First-principles data

B3LYP run on PbHg2S2Se in C2, No. 5 finished: computed VBM–CBM gap = 2.23 eV
optPBE-vdW run on Ni2AgSn4 in R-3m, No. 166 finished: formation energy per atom = -0.12 eV/atom
PET-OMat-S (machine-learned potential) run on Sc3CrN4 in P2/c, No. 13 (remark: not the ground state; without LO-TO splitting) finished: highest Γ-point phonon frequency = 645 cm-1
r2SCAN+rVV10 run on TlAuSe in P4/nmm finished: bulk elastic modulus = 41 GPa
HSE06+BSE run on α-lead(II) oxide in P4/nmm, No. 129, uniaxial [100] strain of +2% finished: RI at 589 nm (incl. excitons) = 2.965 [measured: unstrained PbO (litharge, P4/nmm): refractive index = 2.665]
WC run on Cd3STe2 in Imm2, No. 44, under biaxial strain of -3% in the (001) plane finished: E(ε) − E(0) = 6.930 meV/atom, average in-plane normal stress (+ tensile, − compressive) = -1.269 GPa
GGA-PBEsol run on y-yttrium disilicate, applied [001]–[010] shear of +6.75% finished: electron effective mass m* = 0.47 mₑ
r²SCAN run on ordered SnCdSe0.25S0.25Te1.5 in P-1, No. 2 finished: electronic density of states near the Fermi level (within about 0.4 eV) = 0.153 states/eV per atom
r2SCAN+D3(BJ) run on Hf2S3Te in P3m1, on the lattice of Pt2S3Te finished: single-crystal elastic constant C33 = 185.8 GPa, single-crystal elastic constant C44 = 63.80 GPa, VRH Poisson's ratio = 0.298
HSE run on lithium uranate (Li2UO4) in I4/mmm, No. 139 finished: formation energy per atom = -2.69 eV/atom [measured: Li2UO4 (Pnma): formation enthalpy = -1968.2 kJ/mol, or -2.9141 eV/atom (298.15 K, weighted average of two calorimetric cycles, solution calorimetry)]
GGA-PBEsol run on CsMnCoCl6 in P312 finished: net spin moment = 0.56 μB per atom
HSE run on scheelite-type strontium tungstate, under biaxial strain of -1.2% in the (110) plane finished: volume = 14.7 A^3/atom
vdW-DF2 run on Nb3Si5C8 in P3m1, No. 156 finished: electronic density of states near the Fermi level (within about 0.4 eV) = 0.354 states/eV per atom
PET-OMat-S (machine-learned potential) run on Nb3Ag in P4/nmm finished: single-crystal elastic constant C44 = 15.21 GPa, VRH Poisson's ratio = 0.415, v_L (polycrystal) = 4.491 km s⁻¹, isotropic aggregate V_S = 1.709 km s⁻¹, θ_D from elastic constants = 219.4 K
HSE run on Co6PtGe4 in P3m1, No. 156 (remark: doubtful: this method may have relaxed the cell to another structure than the given one) finished: volume = 13.5 A^3/atom
HSE run on MgZrCd in P4/nmm, No. 129 (remark: doubtful) finished: VRH Poisson's ratio = 0.276, isotropic aggregate V_S = 2.396 km s⁻¹, θ_D from elastic constants = 284.1 K
rVV10 run on ordered CdPb2I5.5Br0.5 in Pm, No. 6 finished: computed minimum vertical band gap = 1.716 eV
PET-MAD-S 1.6 (machine-learned potential) run on Sn6CuTe2 in P-62m, No. 189 finished: formation energy per atom = 0.15 eV/atom
GGA-PBEsol run on BaLa2ZnS5 in I4/mcm, No. 140 finished: volume = 23.3 A^3/atom [measured: volume = 24.20 Å³/atom (diffraction)]
r²SCAN run on VPt3Se6Te2 in P3m1, No. 156, uniaxial [11-20] strain of +2% (remark: doubtful: the cells may differ in a second way, such as a distortion that only some of them made, so their differences needn't come from the stated change) finished: electronic density of states near the Fermi level (within about 0.4 eV) = 0.346 states/eV per atom
N12 run on MgTaCo2 in Fm-3m, No. 225, at the lattice parameters of MgTaIr2 finished: net spin moment = 0.25 μB per atom
PBEsol+SOC run on RhAgP2O8 in C2/m finished: electronic density of states near the Fermi level (within about 0.4 eV) = 0.510 states/eV per atom, largest on-site spin moment = 0.105 μB, highest atom-resolved orbital moment m_L in absolute value = 0.035 μB
DFT-LDA run on C14H8ClNO2 in P212121 finished: volume = 9.6 A^3/atom [measured: volume = 10.99 Å³/atom (294 K, diffraction)]
rev-vdW-DF2 run on alpha-titanium trichloride, at the lattice parameters of VCl3 finished: electronic density of states near the Fermi level (within about 0.2 eV) = 0.672 states/eV per atom, spin polarisation near the Fermi level = 99.85 %, largest on-site spin moment = 0.832 μB
HSE run on NdCuPb in P6_3/mmc, No. 194 (remark: not the ground state) finished: electronic density of states near the Fermi level (within about 0.2 eV) = 0.181 states/eV per atom, spin polarisation near the Fermi level = 38.17 %, largest on-site spin moment = 3.066 μB
rMS-RPBEl run on MgBeZn2Se4 in I-42m, No. 121 finished: formation energy per atom = -0.81 eV/atom
rev-vdW-DF2 run on SnBiS in C2/m, at 3 GPa finished: volume = 27.7 A^3/atom
GGA-PBEsol run on Ba2CaAu in Pmmn, No. 59, under biaxial strain of -2.4% in the (100) plane finished: electronic density of states near the Fermi level (within about 0.2 eV) = 1.054 states/eV per atom, E(ε) − E(0) = 4.599 meV/atom, average in-plane normal stress (+ tensile, − compressive) = -0.716 GPa
HSE run on LiSb3O4Br2 in Amm2, No. 38 finished: cell length a = 5.326 Å, length of lattice vector b = 5.336 Å, lattice parameter c = 12.38 Å, density = 5.626 g cm⁻³, average nearest-neighbor distance ⟨d_NN⟩ = 2.344 Å, shortest bond length from Br to its first coordination sphere = 3.262 Å
r²SCAN run on cubic palladium diselenide finished: cell length a = 6.236 Å, density = 7.239 g cm⁻³, average nearest-neighbor distance ⟨d_NN⟩ = 2.467 Å, shortest bond length from Pd to its first coordination sphere = 2.617 Å, d_max from Pd to its first coordination shell = 2.617 Å [measured: PdSe2 (distorted pyrite-type orthorhombic, Pbca): density = 6.77 g/cm³]
DFT-LDA run on MgMnTeO6 in P312, No. 149, at a pressure of 4 GPa (remark: not the ground state) finished: electron effective mass m* = 0.90 mₑ
rSCAN run on HfVSb in I4/mmm, No. 139 finished: electronic density of states near the Fermi level (within about 0.2 eV) = 0.514 states/eV per atom